Computed values

formula  symmetry  system  theory  result  observed
LiCu2As2(11-2) surface  C2/m  -  r2SCAN  surface energy per unit area 0.53 J m-2  -
Ca2CuGa  P2_1/m  -  r2SCAN  E_f -0.31 eV atom⁻¹  -
chalcopyrite ZnSiP2  I-42d  -  the study of doping limits (r2SCAN, against HSE06's band edges)  CBM energy minus n-type Fermi-level pinning energy -0.05 eV; p-type pinning energy relative to the VBM -0.07 eV  -
cerium tetraboride (CeB4)  P4/mbm  (211) slab  r2SCAN+rVV10  WF 3.92 eV  -
Mg2CdZn2S5  I-4m2  -  r2SCAN  mass density 3.43 g/cc; formation energy ΔE_cp relative to the most competing phases 26 meV per atom; cohesive energy per atom 3.42 eV atom⁻¹  -
ThCu4Al8  I4/mmm  -  r2SCAN+rVV10  E_f -0.30 eV atom⁻¹  -
wurtz-stannite Ag2CdSiS4  -  -  HSE06  calculated smallest direct band-gap energy E_g,dir 2.21 eV; calculated fundamental gap including spin–orbit effects 2.20 eV  band gap 2.56 eV (powder, diffuse reflectance)
ZnMoN2  P6_3mc  -  r2SCANh  calculated smallest direct band-gap energy E_g,dir 2.04 eV; mass density 7.55 g/cc; formation energy ΔE_cp relative to the most competing phases 6 meV per atom  -
Sr7Cu16MgO24  C2  -  r2SCAN+U  bulk modulus B 105 GPa  -
ScNb3O9  P21/m  -  HSE06  E_f -2.87 eV atom⁻¹  -
SrCr2O4  Pmmn  -  HSE06  max. atomic moment 2.43 Bohr magnetons; μ_0M 0.00 T; energy gain of the FM state over the most stable alternative spin configuration -34 meV per magnetic atom  -
Li3Cu6Al  P2_1/m  -  PBEsol  mass density 5.84 g/cc; formation energy ΔE_cp relative to the most competing phases 45 meV per atom; total DOS at the Fermi energy 0.28 per eV per atom  -
Sr3MgZr4(AsO4)8(20-1) surface  Cm  -  r2SCAN  surface energy per unit area 0.66 J m-2  -
α-tin(II) selenide  -  -  r2SCAN  electronic part of the relative permittivity (ε_el) 15.03  electronic permittivity 18 (single crystal, along b, 295 K, far-infrared reflectance)
inverse spinel magnesium gallate  Imma  -  r2SCAN  magnetic moment per atom 0.00 Bohr magnetons per atom  -
Na3GdI6  P21/c  -  r2SCAN+rVV10  rigidity modulus 8 GPa; Young's modulus 21 GPa  -
Sr2Bi2S5  P-3m1  -  DD-RSH-CAM with spin-orbit coupling  calculated energy band gap 1.41 eV  -
NaZnAs  P4/nmm  -  r2SCAN+rVV10  energy separation to the next conduction band at the CBM 0.13 eV; minimum splitting between the top two valence bands near the VBM 0.00 eV; smallest principal effective mass of holes 0.26 mₑ; m_h* along the heaviest direction 1.88 mₑ; abs(E_v↑ − E_v↓) 0.00 eV; separation ΔE between the top valence band and the next lower band at the hole band edge 0.00 eV  -
MgHf5N6  C2/m  (021) surface, sites: 1  RPA, on RPBE's structures  hydrogen adsorption energy in the random phase approximation -1.43 eV  -
TlMo6O17  P-3m1  -  r2SCAN  mass density 4.68 g/cc; formation energy ΔE_cp relative to the most competing phases -10 meV per atom; cohesive energy per atom 5.57 eV atom⁻¹; total DOS at the Fermi energy 0.11 per eV per atom  -
Ca2Cu2Ag(041) surface  Cmmm  -  r2SCAN  WF 3.01 eV  -
orthorhombic yttrium trifluoride  -  point defect Li_Y  r2SCAN, against HSE06's band edges  ionisation energy of the defect's deepest level with respect to the closer band edge 3.04 eV; defect emission peak energy 4.51 eV; classical barrier for nonradiative carrier capture 1.88 eV  -
Ga2Ge2O7(110) surface  C2/c  -  r2SCAN  surface energy per unit area 1.11 J m-2  -
Ta7Ru6B8  P6/m  (12-31) surface  r2SCAN  surface energy per unit area 2.90 J m-2  -